Calculated properties

DFT (PBEsol) run on Co3Al2 (R-3m) finished: density of states N(E) averaged over approximately EF ± 0.2 eV = 1.101 states/eV per atom, near-EF spin polarization = -67.75 %, maximum spin magnetic moment on a single atom = 0.891 μB
r2SCAN meta-GGA run on ordered Mg₀.₂Cd₀.₈Te (#160) finished: effective mass of electrons = 0.11 m_0
r2SCAN meta-GGA run on Cu₂CaBaAs₂ (#164) finished: calculated energy band gap = 0.0 eV
LDA+U run on SrMg5 (P6/mmm) finished: density of states N(E) averaged over approximately EF ± 0.2 eV = 0.559 states/eV per atom
r2SCAN+D3(BJ) run on SiSe₂ (#194) (remark: doubtful: it relaxed to a cell whose proportions differ from the given one's by over 8%) finished: volume per atom = 21 Å³ per atom; vs observed: SiSe2 (Ibam): volume = 28.25 Å³/atom (diffraction)
r2SCAN meta-GGA run on CoNi₆Si₇ (#123), -1% biaxial strain in the (100) plane finished: c-axis lattice parameter = 19.57 Å, density = 6.650 g/cc, average nearest-neighbour interatomic distance = 2.401 Å, smallest first-neighbour distance of nickel = 2.393 Å, maximum distance from Ni to its first-shell neighbors = 2.439 Å, out-of-plane strain ε⊥ for the (100) orientation = 1.867 %
MACE-MPA-0 (machine-learned potential) run on TiLu₂CaP₄ (#10) finished: formation energy from the elements = -1.2 eV/atom
AM05 run on AuPdYb₂Sb₂ (#115) (remark: 4f levels left out) finished: calculated energy band gap = 0.0 eV
rev-vdW-DF2 run on ordered GeSe₀.₅Te₀.₅ (#31), -1.2% biaxial strain in the (010) plane (remark: doubtful: the gap is so narrow that the bands may be crossed or inverted) finished: calculated Eg^dir = 0.292 eV
DFT (PBEsol) run on Ni₃PdFeRe₃ (#99) finished: density = 14.81 g/cc, average nearest-neighbour interatomic distance = 2.567 Å, cell length a = 2.590 Å, c-axis lattice parameter = 14.99 Å, mean distance d_avg of the 12 nearest atoms from the Re site = 2.621 Å
PET-OMat-S (machine-learned potential) run on WTaSi₃C₅ (#156) finished: elastic stiffness coefficient c44 = 33.09 GPa, Voigt-Reuss-Hill Poisson ratio ν_VRH = 0.335, polycrystalline longitudinal elastic wave velocity vl = 6.507 km/s, aggregate shear-wave velocity VS = 3.239 km/s, Debye temperature derived from elastic moduli = 476.1 K
r2SCAN+rVV10 run on Ir₂TeSeF₂ (#156), P3m1 order with 50% unlike pairs finished: volume per atom = 18 Å³ per atom
HISS+SOC run on GaAsS₄ (#82) finished: elastic stiffness coefficient c33 = 45.91 GPa, elastic stiffness coefficient c44 = 26.22 GPa, Voigt-Reuss-Hill Poisson ratio ν_VRH = 0.217, polycrystalline longitudinal elastic wave velocity vl = 3.750 km/s, aggregate shear-wave velocity VS = 2.254 km/s, Debye temperature derived from elastic moduli = 257.2 K
r2SCAN+SOC run on AlHgAg₂Sc₄ (#166) finished: volume per atom = 20 Å³ per atom
DFT (PBEsol) run on Ta₂La₃Y₃O₁₄ (#5) finished: formation energy from the elements = -3.5 eV/atom
HSE06 hybrid DFT run on IrBa₂O₄ (#139) finished: calculated energy band gap = 0.0 eV; vs observed: IrBa2O4 (I4/mmm): band gap = 0.11 eV (film, 295 K, optical absorption edge)
DFT (PBEsol) run on In₂PdNi₅ (#139) finished: formation energy from the elements = -0.1 eV/atom
rVV10 run on C₈H₉NSe (#2), +1.5% biaxial strain in the (001) plane finished: volume per atom = 10 Å³ per atom
r2SCAN meta-GGA run on Co₅Ta₃ (#65), -2.4% uniaxial strain along [010] finished: maximum distance from Co to its first-shell neighbors = 2.723 Å, mean lateral strain ε_lat = 0.843 %
DFT (PBEsol) run on LaBaNO (#160) finished: effective mass of electrons = 0.76 m_0
CAM-B3LYP run on CdBe2S2Se (R3m) finished: calculated Eg^dir = 4.939 eV
HSE06 hybrid DFT run on In₃Ga₄N₇ (#160) finished: calculated energy band gap = 1.3 eV
SOGGA run on As2S2Se (R-3m) finished: effective mass of electrons = 0.17 m_0
SevenNet-0+D3(BJ) (machine-learned potential) run on KSbBr₄ (#12) finished: G_VRH = 7.61 GPa, Young's modulus E in the Hill approximation = 19.55 GPa, Voigt-Reuss-Hill Poisson ratio ν_VRH = 0.284